First-principles data

Mn2Co4SiSb (R-3m); LDA; ΔE_f: -0.2 eV/atom
KNaMnF4 (Amm2); PBEsol; magnetic moment per atom: 0.0 μB/atom
Ga2AlNP2 (P3m1); PBEsol (remark: without LO-TO splitting); highest-frequency Γ mode without LO–TO splitting: 580 1/cm
GeSi9 (I-4), -1.6% (001) biaxial strain; MACE-MPA-0 (machine-learned potential); energy relative to the unstrained structure: 4.186 meV atom⁻¹; average in-plane stress (σ_xx + σ_yy)/2 (tensile > 0): -2.034 GPa
Mg6CdZnO8 (P2/m), +1.5% biaxial strain in the (010) plane, other dimensions held; HSE06@PBE; calculated electronic band gap: 4.2 eV
cinnabar-type HgSe; r2SCAN+rVV10; shear modulus (VRH average): 14.10 GPa; VRH-averaged elastic modulus E: 35.72 GPa; E − E_ZB: -25.51 meV atom⁻¹; VRH Poisson's ratio: 0.267 [measured: HgSe (F-43m): shear modulus 14.8 GPa (isotropic average of measured elastic constants), Poisson's ratio 0.361 (isotropic average of measured elastic constants)]
Ag (Fm-3m); PBE; stiffness matrix element C44: 43.55 GPa; VRH Poisson's ratio: 0.360; polycrystalline P-wave velocity: 3.600 km s⁻¹; transverse wave speed c_T in a polycrystalline solid: 1.682 km s⁻¹; θ_D from the mean sound velocity: 215.9 K [measured: C44 46 GPa (single crystal, 300 K), Poisson's ratio 0.367 (293 K, isotropic aggregate), longitudinal speed of sound 3660 m/s, transverse speed of sound 1.61 km/s (polycrystal, 295 K), Debye temperature 212 K (from elastic constants)]
SnSi5N8 (Pm), constrained to the GeSi5N8 lattice; PBEsol; calculated lowest direct bandgap: 3.225 eV
CdSiAs2 (P3m1), constrained to the PbSiAs2 lattice; rev-vdW-DF2; mean density of states in a window of roughly ±0.2 eV centred on E_F: 0.356 states/eV per atom; average Fermi velocity: 2.877 10⁵ m/s
Co3Sn2S2 (R-3m), +3% (10-10) biaxial strain; PBE; cell parameter along the c axis: 13.56 angstrom; mass per unit volume: 6.941 g/cm³; average distance from each atom to its closest neighbor: 2.322 angstrom; minimum first-shell distance around Sn: 2.670 angstrom; maximum distance from Sn to its first-shell neighbors: 3.005 angstrom; strain component in the direction normal to (10-10): -2.238 % [measured: unstrained Co3Sn2S2 (R-3m): a = 5.366, c = 13.173 Å (powder X-ray diffraction); unstrained Co3Sn2S2 (rhombohedral, R-3m): density 7.23 g/cm³ (calculated from lattice parameters)]
PbO, two-dimensional structure, uniaxial strain ε_yy = -1.5%, y in-plane and ⊥ shortest lattice vector; HSE06@PBE; valence band maximum below the vacuum level: 5.4 eV
MnPd (R-3m); PET-OMat-S (machine-learned potential) (remark: not the ground state); average volume per atom: 15 Å³/atom [measured: MnPd (P4/mmm): volume 14.84 Å³/atom (diffraction)]
Cd3CS (Pmmm); RPBE; ΔE_f: 0.4 eV/atom
Sc2MnSiN4 (P-6m2); PBE; calculated electronic band gap: 0.0 eV
WMoS4 (P-6m2); r2SCAN+rVV10; shear modulus (VRH average): 41.39 GPa; VRH-averaged elastic modulus E: 100.6 GPa; stiffness matrix element C11: 244.2 GPa; stiffness matrix element C12: 60.21 GPa; stiffness matrix element C13: 10.14 GPa
Pb2Ti2P3Cl3 (P-6m2); vdW-DF-C09; mean density of states in a window of roughly ±0.2 eV centred on E_F: 0.392 states/eV per atom
ScSn3Ge4 (Pm-3m); LDA; ΔE_f: 0.0 eV/atom
Fe4PtNi3 (I4/mmm); PET-OMat-S (machine-learned potential); average volume per atom: 12 Å³/atom
PdZrP2 (P4/nmm); r²SCAN; softest optical mode frequency at q = 0 (negative if unstable): -100.5 1/cm
rock-salt ZrC (Fm-3m); PW91; mean density of states in a window of roughly ±0.2 eV centred on E_F: 0.152 states/eV per atom; average Fermi velocity: 5.577 10⁵ m/s
NbAs2O6 (Pbca); SevenNet-l3i5 (machine-learned potential); bulk modulus B_0: 69 GPa
BiPS4 (I-4); LDA; ΔE_f: -0.3 eV/atom
H2ZrTeO6 (R-3); HSE06@PBE; calculated electronic band gap: 4.6 eV
Cs2HgS (Fm-3m); PET-OMAD-S+D3(BJ) (machine-learned potential); shear modulus (VRH average): 10.52 GPa; VRH-averaged elastic modulus E: 27.36 GPa; stiffness matrix element C11: 29.52 GPa; stiffness matrix element C12: 19.56 GPa; stiffness matrix element C44: 17.26 GPa; VRH Poisson's ratio: 0.301